Formula  Space group  System  experimental value  Functional  Remark  Result
CaGeO₅Zr  C2/c  (001)-plane biaxial strain: +0.8%  -  HSE06 hybrid DFT  -  theoretical band gap 5.62 eV
β-Ga₂O₃  -  uniaxially strained by -1% along [010]  -  r2SCAN meta-GGA  -  longest distance from O to its first shell of neighbours 2.063 Å; mean transverse strain 0.278 %
AuO₂Rb₅Te  P4/mmm  -  -  r2SCAN meta-GGA  -  formation energy -1.18 eV/atom
ordered Cd₀.₅Zn₀.₅Se₀.₇₅Te₀.₂₅  Pm  -  -  HSE06 hybrid DFT  -  volume 27.5 Å³/atom
O₆SSrZr  P312  +3.6% shear, axes [112̄0] and [0001]  -  r²SCAN+D3(BJ)-ATM  without LO-TO splitting  highest zone-center phonon 758 cm-1
Cu₄Ti₃  I4/mmm  uniaxially strained by +1% along [001]  unstrained Cu4Ti3 (I4/mmm): volume = 13.86 Å³/atom (diffraction)  HISS  -  volume 13.9 Å³/atom
AlCaZn  P4/nmm  -  -  r2SCAN meta-GGA  -  resistivity from phonons at 300 K (in the basal plane) 16.26 μΩ cm; resistivity from phonons at 300 K (along c) 78.84 μΩ cm; electron-phonon coupling constant λ 0.433; electrons' mean free path at 300 K 7.114 nm
hexagonal delafossite CuO₂Y  -  (101̄0)-plane biaxial strain: +0.8%  -  PET-OMat-S (machine-learned potential)  -  mean lattice thermal conductivity at 300 K 16.98 W/(m K); lattice thermal conductivity across the c axis at 300 K 14.33 W/(m K); lattice thermal conductivity along the c axis at 300 K 22.29 W/(m K); mean lattice thermal conductivity at 300 K with a single isotope of each element 17.11 W/(m K)
CaMg₂Pt₃  P4/mmm  -  -  PET-OMat-S (machine-learned potential)  -  shear modulus (Hill average) 40.27 GPa; Young's modulus (Hill average) 106.9 GPa; elastic constant C11 129.1 GPa; elastic constant C12 74.94 GPa; elastic constant C13 95.76 GPa; elastic constant C33 158.3 GPa
Ba₆SSeTe₄  C2/m  -  -  DFT (PBEsol)  -  lowest optical phonon at the zone centre (negative if imaginary) 45.09 cm⁻¹; mean electronic relative permittivity 6.018; long-wavelength refractive index (mean over directions) 2.453
CSbSc₂  P6₃/mmc  -  -  MS1  -  volume 18.2 Å³/atom
SeZn  -  uniaxially strained by +3% along [001]  unstrained SeZn (zinc blende, F-43m): highest zone-centre phonon = 205 cm⁻¹ (powder, 300 K, Raman scattering)  DFT (PBEsol)  without LO-TO splitting  highest zone-center phonon 208 cm-1
Al₂BGaN₄  Pm  -  -  HSE06 hybrid DFT  -  formation energy -0.99 eV/atom
Cs₂F₅Mo  P4/mmm  -  -  DFT (PBEsol)  not the ground state  electron effective mass 0.72 m_e
AuCa₂Pd  Fm3̄m  (110)-plane biaxial strain: +0.5%  -  r2SCAN meta-GGA  -  lowest optical phonon at the zone centre (negative if imaginary) 51.35 cm⁻¹
CsCl-type RuSc  -  -  -  DFT-LDA  -  density of states within about 0.4 eV of the Fermi level 0.876 states/eV per atom